Calculated properties

Q: What does GW (G0W0@HSE06) give for ordered GeS0.5Se1.5 (Cm)?
A: The calculated lowest direct band-gap energy E_dir is 3.191 eV.

Task: estimate the LDA result for perovskite barium tin oxide (under an applied pressure of 2 GPa).
Answer: calculated lowest direct band-gap energy E_dir 1.808 eV
In experiments on BaSnO3 (cubic perovskite, Pm-3m) at ambient pressure, the smallest direct gap is 3.57 eV (single crystal, 300 K, STEM-EELS).

Task: estimate the rVV10 result for carbon diselenide (CSe2) (Cmce) (under an applied pressure of 4.5 GPa).
Answer: calculated energy band gap 0.81 eV

Q: What does r2SCAN give for InAu5 (P4/mmm)?
A: The formation energy per atom is -0.07 eV per atom.

Task: estimate the r2SCAN result for Co5Ir2Pt3 (P3m1) (ε_biax = +1.5% in the (0001) plane).
Answer: magnetic moment 1.16 μB per atom

Q: What does r2SCAN give for ordered RuSi0.75Ge0.25 (R3) (+2.4% strain applied along the [1-100] axis)?
A: The energy relative to the unstrained structure is 6.334 meV atom⁻¹ and the axial stress under uniaxial loading (tensile positive) is 6.230 GPa.

Task: estimate the SevenNet-l3i5 (machine-learned potential) result for Sn3MgS2Se2 (R-3m).
Answer: formation energy per atom -0.62 eV per atom

Q: What does r²SCAN-L give for Ti5Ru6W (Cmmm)?
A: The DOS within ~0.4 eV of E_F is 0.767 states/eV per atom.

Task: estimate the r2SCAN result for Cu5AgNi2 (C2/m) (+3% strain along [001], no Poisson relaxation).
Answer: mean nearest-neighbour distance 2.508 Å, shortest Cu–X distance (X in the first shell) 2.475 Å and first-shell Cu bond distance (max.) 2.713 Å

Task: estimate the PBEsol result for ordered PbSe0.6Te0.4 (R-3m).
Answer: formation energy per atom -0.47 eV per atom

Task: estimate the r2SCAN result for Nb4Ti (C2/m) (+1.6% strain applied along the [100] axis).
Answer: volume 17.9 Å³/atom

Q: What does PBEsol give for Cu2Rh3Lu3Mg (Amm2) (ε_biax = +1.6% in the (001) plane)?
A: The calculated energy band gap is 0.00 eV.